Formula & Space group & System & Functional & Remark & Result & experiment \\
\hline
Ca2CuO2Cl2 & I4/mmm & +2% biaxial strain in the (001) plane, other dimensions held & LDA & doubtful & half-trace of the in-plane stress tensor (compression negative) 5.145 GPa & - \\
GaSc₂N₃ & C2/m, no. 12 & uniaxial strain ε = -3% along [100] & GLLB-SC & doubtful & m_e* 0.44 m₀ & - \\
PbHfO2S & P4/mmm & - & HSE06 & - & computed E_g (direct) 2.158 eV & - \\
Gadox (Gd₂O₂S) & - & - & PBE & - & computed bandgap 2.05 eV & optical gap = 4.6 eV (roughly, at an unstated temperature) \\
ScB5N6 & P-62m & - & revTPSS & doubtful & m_e* 0.64 m₀ & - \\
AlNiRuTa & P4mm, no. 99 & - & PBEsol & - & elastic constant C13 202.1 GPa; elastic constant C33 252.4 GPa; elastic constant C44 89.86 GPa; direction-averaged Drude plasma frequency 4.556 eV; intraband plasma energy for polarisation parallel to the basal plane 4.636 eV; intraband plasma energy for polarisation parallel to the c axis 4.392 eV & - \\
cubic scandium mononitride & - & - & r²SCAN+rVV10 & - & bulk modulus 217 GPa & bulk modulus = 221 GPa (powder, synchrotron XRD in a diamond anvil cell to 53.9 GPa) \\
CuFeLa₄O₈ & Cmmm, no. 65 & +0.8% equibiaxial strain in (010) & PET-OMat-S (machine-learned potential) & - & strain energy E_s 1.658 meV/atom; half-trace of the in-plane stress tensor (compression negative) 2.230 GPa & - \\